{"compound": "TiCo7", "space_group": "Fm-3m", "method": "r²SCAN", "max. atomic moment [μB]": 2.04, "net magnetization [T]": 1.36, "absolute spin polarisation at the Fermi level [%]": 70, "energetic preference for ferromagnetism over the lowest-lying alternative ordering [meV per magnetic atom]": 125}
{"compound": "MnFeGa", "space_group": "Pnma", "method": "r²SCAN", "max. atomic moment [μB]": 3.38, "net magnetization [T]": 1.69, "absolute spin polarisation at the Fermi level [%]": 27, "energetic preference for ferromagnetism over the lowest-lying alternative ordering [meV per magnetic atom]": 96}
{"compound": "cubic MgTi4O8", "space_group": "F-43m", "method": "r²SCAN", "remark": "the magnetic order is undecided", "max. atomic moment [μB]": 0.25, "net magnetization [T]": 0.00, "absolute spin polarisation at the Fermi level [%]": 0.00, "energetic preference for ferromagnetism over the lowest-lying alternative ordering [meV per magnetic atom]": -3}
{"compound": "triclinic Li5Mn3Ti2O10", "space_group": "P-1", "method": "r2SCAN+U", "max. atomic moment [μB]": 4.17, "net magnetization [T]": 0.00, "energetic preference for ferromagnetism over the lowest-lying alternative ordering [meV per magnetic atom]": -31}
{"compound": "tetragonal V5Ge3", "space_group": "I4/mcm", "method": "r²SCAN", "max. atomic moment [μB]": 1.06, "net magnetization [T]": 0.00, "absolute spin polarisation at the Fermi level [%]": 0.00, "energetic preference for ferromagnetism over the lowest-lying alternative ordering [meV per magnetic atom]": -21}
{"compound": "hexagonal Mn3Pt", "space_group": "P63/mmc", "method": "r²SCAN", "max. atomic moment [μB]": 3.95, "net magnetization [T]": 0.73, "absolute spin polarisation at the Fermi level [%]": 22, "energetic preference for ferromagnetism over the lowest-lying alternative ordering [meV per magnetic atom]": -209, "expt.": "Mn3Pt (Pm-3m): ordered moment = 3 μB (for Mn, 77 K, neutron powder diffraction)"}
{"compound": "monoclinic Ba2CoGe2O7", "space_group": "C2/c", "method": "r2SCAN+U", "max. atomic moment [μB]": 2.50, "net magnetization [T]": 0.00, "energetic preference for ferromagnetism over the lowest-lying alternative ordering [meV per magnetic atom]": -3, "expt.": "Ba2CoGe2O7 (P-421m): saturation moment per atom = 0.2583 μB (in a saturating field, along c, 0.5 K, pulsed-field magnetization); Ba2CoGe2O7 (melilite type, orthorhombic Cmm2 description, P-421m): ordered moment = 2.81 μB (single crystal, for Co, 0 K, unpolarized single-crystal neutron diffraction)"}
{"compound": "rhombohedral ZnFe(CO3)2", "space_group": "R-3", "method": "r2SCAN+U", "max. atomic moment [μB]": 3.51, "net magnetization [T]": 0.00, "energetic preference for ferromagnetism over the lowest-lying alternative ordering [meV per magnetic atom]": -1}